Simulation summary

At the r2SCAN+rVV10 level, Ti3NbP5 (space group P-3m1) shows a volume of 15.6 Å³/atom.
At the r2SCAN+rVV10 level, SnO (space group Pbca) shows a volume of 19.0 Å³/atom. As measured, SnO (P4/nmm) has a volume of 17.46 Å³/atom (diffraction).
At the r2SCAN+rVV10 level, SnNbO3 (space group P-1) shows a volume of 14.9 Å³/atom.
According to r2SCAN+rVV10, In2WO7 (space group P-1) has a volume of 12.6 Å³/atom.
According to PBEsol, TiTa3O8 (space group Immm) has a volume of 11.4 Å³/atom.
At the r²SCAN level, YAg3 (space group I4/mmm) (no spin) shows a volume of 20.1 Å³/atom.
At the r²SCAN level, Th2HfTaSb2 (space group P-4m2) shows a volume of 25.9 Å³/atom.
According to r²SCAN, CuScO (space group P3) has a volume of 13.1 Å³/atom.
According to r2SCAN+rVV10, Ga3P4 (space group P1) (non-spin-polarized) has a volume of 19.6 Å³/atom.
According to r²SCAN, Cs5KAsI3 (space group P2_1/c) has a volume of 54.0 Å³/atom.
According to r2SCAN+rVV10, Ni2Cr2Se5 (space group C2/m) has a volume of 18.1 Å³/atom.
At the r²SCAN level, TiMnFeAl (space group F-43m) shows a volume of 13.8 Å³/atom.
According to r²SCAN, FeCoAg2 (space group P4/mmm) has a volume of 14.6 Å³/atom.
According to r²SCAN, Na3Os2Sb5 (space group P1) has a volume of 24.5 Å³/atom.
According to r2SCAN+rVV10, Mn5AgAs2 (space group P4/nmm) has a volume of 15.7 Å³/atom.
At the r²SCAN level, LiCaGe3 (space group P-3m1) shows a volume of 21.2 Å³/atom.
According to r²SCAN, Zr2GeO6 (space group P4_2/nmc) has a volume of 12.3 Å³/atom.
According to r2SCAN+rVV10, Ga3S4 (space group Cmcm) has a volume of 22.9 Å³/atom.
At the SCAN level, ordered CaTe0.8Se0.2 (space group I4/m) shows a volume of 31.1 Å³/atom.
According to r2SCAN+rVV10, Mg3TeO5 (space group P2_1/m) has a volume of 11.5 Å³/atom.
According to r2SCAN+rVV10, Ga7Te10 (space group R32) has a volume of 31.4 Å³/atom. Experiment gives it a volume of 31.10 Å³/atom (diffraction).
According to r2SCAN+rVV10, pyrite-type OsSe2 has a volume of 17.6 Å³/atom. Experimentally, OsSe2 (Pa-3) has a volume of 17.52 Å³/atom (diffraction).
At the r²SCAN level, CaSnO2(C2O4) (space group Cmmm) shows a volume of 12.7 Å³/atom.
According to vdW-DF-cx, CoRhBi (space group I-4m2) has a volume of 18.1 Å³/atom.